HgAt2 (P4_2/nmc) was studied in RS-DDH, where its computed minimum direct band gap equals 1.329 eV.
magnesium aluminium oxide spinel (ε_biax = -2.4% in the (111) plane, all other strains zero) was studied in HSE06, where its computed minimum direct band gap equals 7.651 eV.
Within r2SCAN, MgCdZnO3 (P3m1) is found to have a computed minimum direct band gap of 0.989 eV.
Ti2Pt2GeSi (R3m) was studied in GW (G0W0 from r2SCAN), where its computed minimum direct band gap equals 1.807 eV.
Within HSE06, Sr2MgBN3 (P4/mmm) is found to have a computed minimum direct band gap of 1.607 eV.
LaTeF (P4/nmm) was studied in HSE06, where its computed minimum direct band gap equals 1.325 eV.
SnGeSi4 (I-4m2) (+2.4% shear strain between [110] and [001]) was studied in HSE06, where its computed minimum direct band gap equals 0.817 eV.
Within evGW0@r2SCAN, BN (boron nitride) (Fmm2) (shear strain of +3% between the [100] and [010] directions) is found to have a computed minimum direct band gap of 6.658 eV. In experiments on BN (hexagonal (h-BN), P63/mmc), the smallest direct gap is 6.4 eV (film, 300 K, photocurrent spectroscopy).
Within DD-RSH-CAM+SOC, InOF (indium oxide fluoride) (P2_1/c) (using the ScOF cell parameters) is found to have a computed minimum direct band gap of 4.717 eV.
Ca6ZrSe8 (Fm-3m) (under biaxial strain of -1.5% in the (001) plane) was studied in DD-r2SCANH, where its computed minimum direct band gap equals 3.086 eV.
Within GW (G0W0 from PBEsol), BeSO4 (I-4) (at 4.5 GPa) is found to have a computed minimum direct band gap of 11.09 eV.
Within HSE06, Ga3PAsSb (C222_1) (using the Al3PAsSb cell parameters) is found to have a computed minimum direct band gap of 1.285 eV.
Within HSE06, NaTaO2 (P6_3/mmc) is found to have a computed minimum direct band gap of 2.402 eV.
Within SCAN+rVV10, SrAg2PbCl6 (R-3) (at 4.5 GPa) is found to have a computed minimum direct band gap of 3.733 eV.
Within rev-vdW-DF2, ordered Cd0.6Zn0.4Te (Imm2) is found to have a computed minimum direct band gap of 0.641 eV. In experiments on Cd0.6Zn0.4Te (alloy, F-43m), the band gap is 1.84 eV (film, 4.5 K, exciton photoluminescence plus binding energy).
Within HSE06, Li2Al2SSe3 (C2) is found to have a computed minimum direct band gap of 4.054 eV.